First-principles data

crystal, space group, system, theory, 300 K lattice-scattering resistivity in the basal plane [micro-ohm cm], e-ph resistivity at 300 K (I ∥ c) [micro-ohm cm], λ, electron mean free path (EMFP) at 300 K [nm], lab value
YPdAlSi2, I-4m2, -, DFT-r2SCAN, 49.25, 35.58, 0.421, 6.595, -
Sr2Cu, I4/mmm, on the lattice of Sr2Au, DFT-PBEsol, 27.56, 23.87, 0.362, 6.854, -
YCu3P, P4mm, -, DFT-r2SCAN, 14.96, 14.32, 0.227, 11.70, -
HfV2B6, P6/mmm, -, DFT-r2SCAN, 11.92, 10.15, 0.311, 9.418, -
TiTaC2, P4mm, -, DFT-PBEsol, 16.36, 15.21, 0.501, 6.465, -
Ta2AlB, P63/mmc, -, DFT-r2SCAN, 11.77, 13.22, 0.201, 16.61, -
TaNb2Mo3, P4/mmm, on the lattice of TaW2Mo3, DFT-r2SCAN, 4.075, 5.000, 0.274, 16.20, -
Hf3ZrCN3, I4mm, -, DFT-r2SCAN, 11.64, 24.72, 0.536, 7.673, -
Zr3CuPtNiAl3, P-6, -, DFT-r2SCAN, 101.7, 27.00, 0.302, 5.548, -
TaTiSi2As2, P4mm, on the lattice of TaVSi2As2, DFT-PBEsol, 15.07, 60.15, 0.302, 11.16, -
CuRh2, P-3m1, -, DFT-r2SCAN, 6.812, 7.123, 0.273, 9.110, -
TiZnGa2, P4/mmm, -, DFT-r2SCAN, 8.079, 7.271, 0.180, 18.94, -
Cu3Sn, I4/mmm, -, DFT-r2SCAN, 5.452, 6.252, 0.278, 18.13, "Cu3Sn (Cmcm): resistivity 8.93 μΩ cm (polycrystal, 295 K, van der Pauw); Cu3Sn (phase not stated): resistivity 8.93 μΩ cm (298 K)"
Cu5Si, P-62m, -, DFT-r2SCAN, 8.299, 5.079, 0.330, 13.14, -
WRh3, P63/mmc, -, DFT-PBEsol, 20.51, 16.99, 0.373, 6.976, -
TiNbSnC, P63mc, on the lattice of TiNbGaC, DFT-r2SCAN, 13.18, 41.56, 0.399, 8.715, -
HfTiWPd, P4mm, on the lattice of HfTiNbPd, DFT-PBEsol, 17.36, 28.04, 0.383, 6.637, -
TiNiIn, P63/mmc, -, DFT-r2SCAN, 68.68, 20.15, 0.602, 3.321, -
CuAg, P-3m1, -, DFT-r2SCAN, 3.403, 3.535, 0.232, 24.29, -
LaScRhSi2, I-4m2, -, DFT-r2SCAN, 58.67, 82.01, 0.541, 3.690, -
SrCuGe2, R-3m, -, DFT-r2SCAN, 21.99, 33.81, 0.446, 8.070, -
TaRuCu2, I4/mmm, -, DFT-r2SCAN, 17.08, 28.27, 0.369, 8.592, -
ScZrRh2, P4/mmm, -, DFT-r2SCAN, 22.08, 19.60, 0.599, 4.918, -
YCuZnAl, R3m, on the lattice of CaCuZnAl, DFT-PBEsol, 22.69, 50.77, 0.523, 5.859, -